Calculated properties

At the hybrid DFT (HSE06) level, Li2SnTeO6 (R3) shows a calculated Eg (direct) of 3.241 eV. As measured, Li2SnTeO6 (Pnn2) has a band gap of 4.0 eV.